Simulation summary

MgCo6Si5Ge (P-6m2) by PET-OMat-S (machine-learned potential) => shear modulus (Hill average) 101.3 GPa, Young's modulus (Hill average) 255.2 GPa, highest zone-centre vibration of the computed cell 481.5 cm⁻¹
vacancy-ordered double perovskite Cs2SnBr6 (Fm-3m), (111) surface, 18.7 Å film by DFT-PBEsol => mean distance to the nearest neighbour 2.877 Å, distance between the film's outermost nuclei 15.52 Å, shortest distance between two atoms 2.613 Å
SbPO4 (P2_1/m) by DFT (LDA) => hole mass (harmonic mean over directions) 0.910 m_e
W3Ag (Pm-3m) by BLYP (remark: doubtful: it includes the strain energy of another functional's geometry) => formation energy 0.61 eV per atom
Nb2Br3Cl5 (P1) by PET-MAD-S 1.6+D3(BJ) (machine-learned potential) => formation energy -1.47 eV per atom
TiW2(001) slab (Fmmm), t_film = 20.0 Å by DFT-PBEsol => surface energy 3.26 J/m²
Sn2ZnO3 (P2_1/m), two-dimensional (2D) nanosheet, 2-layer by r2SCAN+D3(BJ) => cleavage energy 0.37 J/m²
Ba2CaB2O6(100) slab (C2/m), t_film = 8.4 Å by DFT-PBEsol => electron affinity 1.13 eV
HfZrCl8 (P2) by DFT (LDA) (remark: doubtful) => hole mass (harmonic mean over directions) 1.911 m_e
ZrTiO4 (Pmc2_1) by MACE-MPA-0+D3(BJ) (machine-learned potential) => bulk modulus 43 GPa [observed: ZrTiO4 (columbite-type (alpha-PbO2), disordered cations, Pbcn): bulk modulus = 144 GPa (ceramic, 300 K, high-pressure x-ray diffraction)]
α-SnO (P4/nmm), sheet, 4 layers by DFT (LDA) => ionization potential 4.53 eV [observed: SnO (P4/nmm): ionisation energy = 4.65 eV (film, p-type, measured in air, photoelectron spectroscopy in air)]
rhombohedral MoS2, two-dimensional (2D) nanosheet, 2-layer by PBE+D3(BJ) => cleavage energy 0.55 J/m²
Bi4Se3Te3 (Cm), neutral Te-on-Bi antisite (site 3 of 4), 30-atom cell, from the pure elements by DFT (LDA) (remark: doubtful: it includes the strain energy of another functional's geometry) => formation energy 1.21 eV
As4P3Br3 (Cm), two-dimensional (2D) nanosheet, 2-layer by HSE06@PBE => calculated smallest direct gap 1.216 eV
anti-NiAs-type NbN(10-10) slab, t_film = 10.1 Å by WC => density of states within about 0.2 eV of the Fermi level 0.397 states/eV per atom
AuInAsCl(100) slab (Pmn2_1), t_film = 4.1 Å by SevenNet-l3i5 (machine-learned potential) => surface energy 0.07 J/m²
wurtzite AlN (P63mc), (11-20) surface, 9.4 Å film by DFT-PBEsol => electron affinity 2.93 eV [observed: AlN (P63mc): electron affinity = 1.9 eV]
Al3GaO6 (R3) by r2SCAN0 => calculated widest gap near the Fermi level 8.033 eV, calculated gap between filled and empty levels 8.033 eV [observed: Al3GaO6 (alloy, R-3c): band gap = 7.88 eV (film, XPS energy-loss onset)]
W2CoB2 (Immm), (100) surface, 7.9 Å film by RPBE (remark: doubtful: it includes the strain energy of another functional's geometry) => surface energy 3.83 J/m²
Ge4Sn (Imm2) by PET-MAD-S 1.6 (machine-learned potential) => formation energy 0.03 eV per atom
ZnO (F-43m), (110) surface, 4.9 Å film by DFT-PBE => electron affinity 4.34 eV [observed: ZnO (P63mc): electron affinity = 4.5 eV]
MnRhP4 (P2/m), neutral P-on-Mn antisite, 24-atom cell by DFT (LDA) => density of states within about 0.4 eV of the Fermi level 0.281 states/eV per atom
Mo3IrO8 (P2/m) by MS2 (remark: doubtful: it includes the strain energy of another functional's geometry) => formation energy -1.68 eV per atom
rock-salt NaBr(110) slab, t_film = 8.4 Å by DFT (LDA) => ionization potential 6.19 eV
TiSnS4 (P-3m1), neutral sulfur-on-tin antisite defect (S_Sn), 24-atom supercell, referenced to the pure elements by optB86b-vdW (remark: doubtful: it includes the strain energy of another functional's geometry) => formation energy 2.29 eV
CoGa, (110) thin film, roughly 12 Å in thickness, outermost Ga sites occupied by Al by DFT (r2SCAN) => work function 4.92 eV
Cd4ZnHgSSe5 (P1) by Stillinger-Weber (force field) => transverse speed of sound in a polycrystal 2.251 km/s, elastic Debye temperature 250.5 K
TaW2, (001) thin film, ≈14-Å-thick layer, film plane {110} in the underlying cubic frame by AM05 => density of states within about 0.2 eV of the Fermi level 0.595 states/eV per atom
ZnIn2S4 (I4_1/amd), neutral missing sulfur atom (v_S), cell size N_atoms = 28 by PBE0@PBE => calculated widest gap near the Fermi level 1.965 eV, calculated gap between filled and empty levels 1.965 eV [observed: undoped ZnIn2S4 (phase not stated): band gap = 2.59 eV]
Si2N2O, (110) thin film, roughly 14 Å in thickness, outermost N sites occupied by As by PBEsol+D3 => ionization potential 5.43 eV
Ta2NbGe6 (C222) by rSCAN => density of states within about 0.4 eV of the Fermi level 0.326 states/eV per atom
Fe3Co3Pd2PtNi3 (Pm) by DFT-PBEsol => net magnetic moment 1.32 μB per atom